Simulation summary

Task: estimate the HSE06 result for In7Sb2 (No. 162).
Answer: volume per atom 27.0 Å3/atom

Task: estimate the PBEsol result for Ca2Cs2AsSb (No. 99).
Answer: volume per atom 38.7 Å3/atom

Q: What does PBEsol give for MoVP2 (No. 26)?
A: The volume per atom is 13.5 Å3/atom.

Task: estimate the PBEsol result for AgBa2As (No. 225).
Answer: volume per atom 31.0 Å3/atom

Q: What does r2SCAN give for PdAl2 (Fm-3m) (+1.2% biaxial strain in the (001) plane)?
A: The volume per atom is 17.3 Å3/atom.

Task: estimate the rigid-ion Morse (force field) result for ZnMg5O6 (No. 123) (external pressure of 1.5 GPa).
Answer: volume per atom 9.4 Å3/atom

Q: What does SCAN+rVV10 give for MoNbS3Se (No. 156)?
A: The volume per atom is 19.3 Å3/atom.

Q: What does Stillinger-Weber (force field) give for ZnHgCd2Se2S2 (No. 25)?
A: The volume per atom is 25.0 Å3/atom.

Task: estimate the r2SCAN result for nickel (Ni) (No. 223).
Answer: volume per atom 10.7 Å3/atom
Experimentally, Ni (Fm-3m) has a volume of 10.94 Å³/atom (293 K, diffraction).

Task: estimate the PBEsol result for AgPd3Hf2 (No. 99).
Answer: volume per atom 16.8 Å3/atom

Task: estimate the mBEEF result for CaNaP (No. 216).
Answer: volume per atom 25.9 Å3/atom

Q: What does MACE-MPA-0 (machine-learned potential) give for C40 vanadium disilicide ((11-20)-plane biaxial strain: +1%)?
A: The volume per atom is 12.8 Å3/atom.
Measurements on unstrained VSi2 (P6422) find a volume of 12.82 Å³/atom (diffraction).

Task: estimate the OFR2 result for GeS2 (P41212).
Answer: volume per atom 23.1 Å3/atom
When GeS2 (I-42d) is measured, the volume is 22.88 Å³/atom (diffraction).

Task: estimate the HSE06 result for Ti2TaSiC4 (No. 156) (external pressure of 4.5 GPa).
Answer: volume per atom 12.2 Å3/atom

Task: estimate the LDA result for Sn7S2Se2Te3 (No. 12).
Answer: volume per atom 26.9 Å3/atom

Q: What does r2SCAN give for In3Y (No. 194)?
A: The volume per atom is 24.7 Å3/atom.
Measurements on In3Y (Pm-3m) find a volume of 24.33 Å³/atom (diffraction).